Calculated properties

Within r²SCAN, CaSrICl3 (R3m, No. 160) (remark: doubtful: two programs disagree under PBEsol) is found to have a c-axis lattice parameter of 30.54 Å.

Co2HfSi2 (I4/mmm) (+3% biaxial strain in the (100) plane, other dimensions held) was studied in r²SCAN, where its ρ(300 K) equals 15.9 μΩ·cm.

Ni9InSb2 (P-3m1, No. 164) was studied in PET-OMat-S (machine-learned potential), where its G_Hill equals 70.34 GPa, its Young's modulus (Voigt–Reuss–Hill average) equals 184.9 GPa, its ω_max(Γ) of the simulation cell equals 257.8 cm⁻¹, its formation energy referenced to the Pm-3m phases of Ni3In and Ni3Sb equals -22.98 meV/atom, its isotropic Poisson ratio (VRH) equals 0.314 and its longitudinal acoustic velocity (polycrystalline average) equals 5.220 km s⁻¹.

AsSCl (P21/m, No. 11) was studied in DD-RSH-CAM, where its calculated E_gap equals 2.21 eV.

Within r²SCAN, La2CuAl (Pmm2, No. 25) is found to have a DOS within ~0.2 eV of EF of 0.708 states/eV per atom, a mean Fermi velocity ⟨vF⟩ of 3.048 10⁵ m/s, an orientationally averaged unscreened plasma frequency of 3.103 eV and a directionally averaged resistivity–mean free path product of 20.04 10⁻¹⁶ Ω m².

Within PET-MAD-S 1.6 (machine-learned potential), In3Al4P4As3 (R3m) is found to have a cell volume per atom of 23.7 Å³/atom.

InGa3PSb3 (Pmm2, No. 25) (on the lattice of InAl3PSb3) was studied in HSE, where its calculated E_gap equals 0.52 eV.

Within vdW-DF3-opt1, Ta2HfMoP4 (P3m1, No. 156) (on the lattice of Ta2NbMoP4) is found to have a DOS within ~0.2 eV of EF of 0.277 states/eV per atom.

Mg2Cd2HgTe5 (Imm2, No. 44) (-1.6% biaxial strain in the (100) plane) was studied in GGA-PBEsol (remark: without LO-TO splitting), where its highest optical phonon frequency at Γ equals 257 cm⁻¹.

Within HISS, ε-Cu3Sn (Pmmn) (-3.6% biaxial strain in the (010) plane) is found to have a cell volume per atom of 14.0 Å³/atom. As measured, unstrained Cu3Sn (Pmmn) has a volume of 14.05 Å³/atom (diffraction).

Within MS2, VRh (Cmmm) (+4.5% biaxial strain in the (100) plane, other dimensions held) is found to have a DOS within ~0.2 eV of EF of 0.505 states/eV per atom and a mean Fermi velocity ⟨vF⟩ of 3.075 10⁵ m/s.

InAl3Sb4 (R3m, No. 160) was studied in PET-MAD-S 1.6 (machine-learned potential) (remark: without LO-TO splitting), where its highest optical phonon frequency at Γ equals 320 cm⁻¹.